NbZr2TiN4 (Pmm2) | DFT-r2SCAN | cell volume per atom 11.1 Å^3/atom
HfZr2Pd (P4/mmm) | DFT (LDA) | cell volume per atom 19.2 Å^3/atom
Li2HgGeS2Se2 (C2) | DFT-PBEsol | cell volume per atom 22.4 Å^3/atom
SnGe2Si (Pmm2) | DFT (LDA) | cell volume per atom 23.8 Å^3/atom
SrAl2Te4 (Cccm) | r2SCAN+D3(BJ)-ATM | cell volume per atom 33.2 Å^3/atom
BaTa2S6 (P-31m) | HSE12s | cell volume per atom 26.4 Å^3/atom
BeCdSi2P4 (I-4) | DFT-PBEsol | cell volume per atom 18.6 Å^3/atom
ZrCu2Ge2 (I4/mmm) | DFT-PBEsol | cell volume per atom 15.1 Å^3/atom
KNaMg2P2 (P4mm) | DFT-r2SCAN | cell volume per atom 23.3 Å^3/atom
Ga2GeS (R-3m) | DFT-HSE06 | cell volume per atom 18.4 Å^3/atom
RbScTe2 (P-3m1) | PET-OMAD-S (machine-learned potential) | cell volume per atom 33.1 Å^3/atom
InAl5Sb6 (P3m1) | PET-OMat-S (machine-learned potential) | cell volume per atom 31.2 Å^3/atom
HfZr2VN4 (P3m1) | DFT-r2SCAN | cell volume per atom 11.1 Å^3/atom
BaAu2O2 (I41/amd) | SCAN+rVV10 | cell volume per atom 18.8 Å^3/atom
Mg6SeS5 (P-62m) | DFT-PBEsol | cell volume per atom 18.0 Å^3/atom
CdHg4SeTe4 (R3m), +4.5% biaxial strain in the (11-20) plane | SOGGA11 | cell volume per atom 39.9 Å^3/atom
Co2CuSn (P4/mmm) | DFT-PBEsol | cell volume per atom 12.6 Å^3/atom
Rh2CdMg3 (Cmmm) | DFT (LDA) | cell volume per atom 15.6 Å^3/atom
L12 TaCo3 (Pm-3m) | DFT-PBEsol | cell volume per atom 11.6 Å^3/atom; vs observed: volume 12.36 Å³/atom (diffraction)
Cd3HgSb4As3P (R3m) | MACE-MPA-0 (machine-learned potential) | cell volume per atom 27.3 Å^3/atom
Sr3ZnCuO5 (Imm2) | MACE-MPA-0 (machine-learned potential) | cell volume per atom 14.6 Å^3/atom
CaFe2Al3 (P4/mmm) | DFT (LDA) (remark: doubtful: it relaxed to a cell whose proportions differ from the given one's by over 8%) | cell volume per atom 14.4 Å^3/atom
SrCa2F6 (P-31m) | vdW-DF3-opt2 | cell volume per atom 16.8 Å^3/atom
VRh2Pt (P4/mmm) | OFR2 | cell volume per atom 13.7 Å^3/atom
CoSi (Immm) | DFT-PBEsol | cell volume per atom 11.4 Å^3/atom
CaThF6 (Fm-3m) | PET-MAD-S 1.6 (machine-learned potential) | cell volume per atom 22.5 Å^3/atom
MgTl2Se4 (P-42m) | r2SCAN-L | cell volume per atom 29.9 Å^3/atom
Cs2PdH6 (Fm-3m) | DFT-r2SCAN | cell volume per atom 20.3 Å^3/atom
SrMgSe2 (R-3m) | DFT (LDA) | cell volume per atom 24.0 Å^3/atom
CaPtZnAl2 (I4mm) | SevenNet-l3i5 (machine-learned potential) | cell volume per atom 19.6 Å^3/atom
L12 Ni3Sn | DFT (LDA) | cell volume per atom 12.2 Å^3/atom; vs observed: volume 13.03 Å³/atom (diffraction)
Ag2In2TeSe3 (C2) | PET-OMAD-S+D3(BJ) (machine-learned potential) | cell volume per atom 27.6 Å^3/atom